DFT results

Calculations on monoclinic SSeTeZn₃ (Cc) with PET-MAD-S 1.6 (machine-learned potential) yield a bulk modulus B of 59 GPa.

With PET-MAD-S 1.6 (machine-learned potential), we obtain for Cd4ZnS4Se (R3m) a bulk modulus B of 60 GPa.

With HSE06, we obtain for Li6Ac2As3P (Cm) a bulk modulus B of 53 GPa.

Calculations on CrRh2 (P-62m) with PBEsol yield a bulk modulus B of 291 GPa.

Calculations on monoclinic ordered BaAl₀.₅Ga₁.₅Se₄ (Pm) with PET-MAD-S 1.6 (machine-learned potential) yield a bulk modulus B of 30 GPa.

With PBEsol, we obtain for monoclinic BiS₄SbSc₂ (C2) a bulk modulus B of 66 GPa.

Calculations on cubic AlRhY₄ (F4̄3m) with PBEsol yield a bulk modulus B of 68 GPa.

With PBEsol, we obtain for hexagonal MnNi₆Sb (P6̄m2) (remark: not the ground state) a bulk modulus B of 195 GPa.

Calculations on Ti6NiAg3Al2 (I4mm) with EAM (force field) yield a bulk modulus B of 94 GPa.

When Sb2SeTe2 (R-3m) is measured, the bulk modulus is 44 GPa (powder, high-pressure X-ray diffraction). With rVV10, we obtain for triclinic Sb₂SeTe₂ (P1̄) a bulk modulus B of 35 GPa.

Calculations on rhombohedral Au₃BiCa₄ (R3̄m) with PBEsol yield a bulk modulus B of 48 GPa.

Calculations on tetragonal Mn₃ReSi₄Sr₄ (I4̄2m) with PET-OMat-S (machine-learned potential) yield a bulk modulus B of 47 GPa.